DFT results

At the PBE+D3(BJ) level, ordered MoS0.25Se1.75 in Pm (+3% equibiaxial strain in (001)) shows an atomic volume of 20.4 A^3/atom. According to PBE, a 2D sheet of ordered In0.75Ga0.25Se0.75S0.25 (biaxially strained in plane by -2.4%) (remark: doubtful) has a VBM depth below vacuum of 5.99 eV. According to PBEsol, a 2D sheet of cadmium manganese chloride (CdMnCl4) (biaxially strained in plane by +1.2%) has a calculated E_gap of 1.85 eV. According to AM05, AuCu3-type LaBi3 (remark: without LO-TO splitting) has a highest-frequency Γ mode without LO–TO splitting of 103 cm-1. At the SevenNet-l3i5 (machine-learned potential) level, Mg2Zn3O5 in Imm2 shows an atomic volume of 12.3 A^3/atom. According to r2SCAN, manganese cobalt vanadium oxide (MnCoV2O6) in R3 has a magnetization M of 1.00 μB per atom. According to PBE, CoNiGeSi in Pmn21 has an atomic volume of 12.8 A^3/atom. According to PBE, ordered PbZr0.5Hf0.5O3 in Pmm2 has an atomic volume of 14.8 A^3/atom. At the PBE level, NbMoN2 in P-3m1 (+2% uniaxial strain along [0001]) shows a ⟨ε⊥⟩ of -0.456 %. At the PBE level, ordered W0.5Mo0.5O3 in P21/m (33% unlike-species pairs, P21/m ordering) shows a calculated E_gap of 1.10 eV. At the r2SCAN level, MgAl3B8 in C2/m shows an atomic volume of 8.6 A^3/atom. At the r2SCAN level, HfSiC2 in P63mc shows a calculated E_gap of 1.35 eV. According to PBEsol, B2 ZrRu in Pm-3m has a lattice parameter along the a axis of 3.232 angstrom, a mass per unit volume of 9.456 g cm⁻³, a mean NN distance of 2.799 angstrom, a d_min(Ru–first shell) of 2.799 angstrom and a longest Ru–neighbour distance in the first coordination sphere of 2.799 angstrom. In the lab, it shows a = 3.253 Å (diffraction). According to PBE, cubic calcium ruthenium trioxide (remark: not the ground state; doubtful) has a max. atomic spin moment ms of 1.149 μ_B. According to PBEsol, ordered MgS0.25Te0.75 in P-4m2 (+1.5% equibiaxial strain in (001)) has an atomic volume of 30.3 A^3/atom. According to PBE, ordered Hf0.25Ti0.75N in Cmmm (-1% equibiaxial strain in (001)) has a calculated E_gap of 0.00 eV. According to GFN1-xTB (tight binding), cobalt nickel silicide (CoNi3Si4) in Pmc21 (+1.6% equibiaxial strain in (001)) (remark: doubtful: it relaxed to a cell whose proportions differ from the given one's by over 8%) has an atomic volume of 13.6 A^3/atom. At the HSEsol level, Ca2Ta2O7 in Fd-3m shows a calculated E_gap of 3.63 eV. At the HSE06@PBE level, Li4SrSe2I2 in P4/mmm (+3% shear deformation between [001] and [100]) shows a calculated smallest direct gap of 3.087 eV. At the GFN1-xTB (tight binding) level, Bi3Te2Se in P3m1 shows an atomic volume of 29.5 A^3/atom. According to PBE+D3(BJ), ordered Hf0.5Zr0.5Cl3 in P312 (P = 3 GPa) has an electronic density of states near the Fermi level (within about 0.2 eV) of 0.740 states/eV per atom. At the PBEsol level, BaSiCO in P3m1 (remark: doubtful) shows a formation enthalpy of -0.80 eV per atom. At the PBEsol level, half-Heusler LuNiSb in F-43m shows an atomic volume of 19.7 A^3/atom. In experiments on LuNiSb (F-43m), the volume is 20.04 Å³/atom (diffraction). At the GW (G0W0@LDA) level, alpha-cesium lead triiodide shows a calculated E_gap of 2.01 eV.